Computed values

compound & space group & system & experiment & theory & remark & result \\
\hline
CrAg$_{6}$F$_{12}$ & R$\bar{3}$ & - & - & r2SCAN & - & heat of formation -1.69 eV atom⁻¹ \\
ErPbH & P4/nmm & (100) surface & - & r²SCAN+rVV10 & - & E$_{surf}$ 0.90 J/m² \\
CoFeAs$_{4}$ & P2/m & - & - & r2SCAN & the magnetic order is undecided & total magnetic moment per atom 0.00 μ_B/atom \\
TaSc$_{3}$H$_{8}$ & I4/mmm & - & - & r2SCAN & - & average volume per atom 8.5 Å³/atom \\
Ca2Al2O5 & Ima2 & - & - & diffusion Monte Carlo on cohesion (with LDA's fixed nodes) & - & diffusion Monte Carlo cohesive energy 6.04 eV atom⁻¹ \\
ZnV$_{3}$ & Pm$\bar{3}$n & - & - & r2SCAN & - & average volume per atom 13.8 Å³/atom \\
Au$_{3}$Zr$_{5}$ & P4/mmm & - & - & r2SCAN & - & ρ 10.44 g/cm3; E$_{hull}$ (compound itself excluded from the hull) 24 meV per atom; atomisation energy per atom 5.30 eV atom⁻¹; Fermi-level density of states 0.60 per eV per atom \\
Nb3Co4B7 & Cmcm & - & - & r²SCAN+rVV10 & the magnetic order is undecided & total magnetic moment per atom 0.09 μ_B/atom \\
Ba2Sr(PO4)2 & R-3m & - & - & r2SCAN & - & G 39 GPa; Young modulus 101 GPa \\
Au$_{3}$K$_{2}$RbP$_{2}$ & R$\bar{3}$m & (0001) surface & - & r²SCAN+rVV10 & may be polar & E$_{surf}$ 0.57 J/m² \\
Cu$_{3}$SbTe$_{4}$ & I$\bar{4}$2m & - & - & r2SCAN & - & total magnetic moment per atom 0.00 μ_B/atom \\
SbO2(OH) & Fdd2 & - & - & r2SCAN & - & ρ 4.05 g/cm3; E$_{hull}$ (compound itself excluded from the hull) 25 meV per atom; atomisation energy per atom 3.96 eV atom⁻¹ \\
Sc3Ni3Al & Cmcm & (113) surface, no spin & - & r2SCAN & - & workfunction 4.02 eV \\
MnLi$_{2}$SiS$_{4}$ & I$\bar{4}$ & - & - & HSE06 & - & average volume per atom 20.2 Å³/atom \\
PbGaO$_{4}$B & Pnma & - & volume = 12.14 Å³/atom (299 K, diffraction) & r²SCANh & - & average volume per atom 12.2 Å³/atom \\
MnWO4 & P2/c, no. 13 & - & - & r²SCAN+U+rVV10 & - & total magnetic moment per atom 0.00 μ_B/atom \\